Simulation summary

Task: estimate the optB88-vdW result for CdIn2SiP4 (I-42m) (remark: doubtful: it includes the strain energy of another functional's geometry).
Answer: formation energy -0.21 eV per atom

Task: estimate the GGA-PBEsol result for AgInSn (No. 38).
Answer: formation energy -0.01 eV per atom

Q: What does LDA give for CsLiO (No. 129) (remark: doubtful: it includes the strain energy of another functional's geometry)?
A: The formation energy is -1.65 eV per atom.

Task: estimate the GGA-PBEsol result for Cu2ZnSnSe3S (No. 8).
Answer: formation energy -0.39 eV per atom

Q: What does HSE06 give for CdHg2Zn2S5 (I-4m2)?
A: The formation energy is -0.63 eV per atom.

Q: What does GGA-PBEsol give for FrRuCl4F2 (No. 2) (remark: not the ground state)?
A: The formation energy is -1.30 eV per atom.

Task: estimate the r²SCAN result for Tl2SrPbBr6 (No. 146).
Answer: formation energy -1.53 eV per atom

Task: estimate the GGA-PBEsol result for Ta2Ti2CN (No. 156).
Answer: formation energy -0.96 eV per atom

Task: estimate the PET-OMAD-S (machine-learned potential) result for Cs2ZnCl2Br2 (No. 139).
Answer: formation energy -1.60 eV per atom

Q: What does LDA give for Cu5ZnAl2 (No. 65) (remark: doubtful: it includes the strain energy of another functional's geometry)?
A: The formation energy is -0.19 eV per atom.

Task: estimate the PET-MAD-S 1.6 (machine-learned potential) result for RuSi (No. 63).
Answer: formation energy -0.09 eV per atom
As measured, RuSi (phase not stated) has a formation enthalpy of -84.5 kJ/mol (298 K).

Task: estimate the LDA result for Ga3AlN3P (No. 156).
Answer: formation energy -0.62 eV per atom

Q: What does MACE-MPA-0 (machine-learned potential) give for YAl2CNO (No. 166)?
A: The formation energy is -1.60 eV per atom.

Task: estimate the LDA result for IrRh2Pt (No. 119).
Answer: formation energy 0.00 eV per atom

Task: estimate the LDA result for PdS6F2 (No. 12) (remark: doubtful: it includes the strain energy of another functional's geometry).
Answer: formation energy -0.56 eV per atom

Q: What does rev-vdW-DF2 give for NaTlCdSe2 (No. 12) (remark: doubtful: it includes the strain energy of another functional's geometry)?
A: The formation energy is -0.66 eV per atom.

Task: estimate the GGA-PBEsol result for NiCu2Al (P4/mmm).
Answer: formation energy -0.30 eV per atom

Task: estimate the PET-MAD-S 1.6 (machine-learned potential) result for Mg3HgZn4S8 (No. 156).
Answer: formation energy -1.14 eV per atom

Task: estimate the LDA result for Mg4Pt2SnGe (P-6m2) (remark: doubtful: it includes the strain energy of another functional's geometry).
Answer: formation energy -0.57 eV per atom

Task: estimate the WC result for NaKCd2As2 (No. 99).
Answer: formation energy -0.42 eV per atom

Task: estimate the LDA result for Hf3TaCN3 (No. 47).
Answer: formation energy -1.91 eV per atom

Task: estimate the vdW-DF2 result for Cu2GeSe3 (P31m).
Answer: formation energy -0.22 eV per atom
Experimentally, Cu2GeSe3 (Cc) has a formation enthalpy of -173.9 kJ/mol (powder, 298 K, EMF with a solid Cu+ electrolyte).

Q: What does r²SCAN give for V2NiPt2Pd (No. 25)?
A: The formation energy is -0.45 eV per atom.

Task: estimate the PET-OMat-S+D3(BJ) (machine-learned potential) result for YBr2Cl (P1).
Answer: formation energy -2.33 eV per atom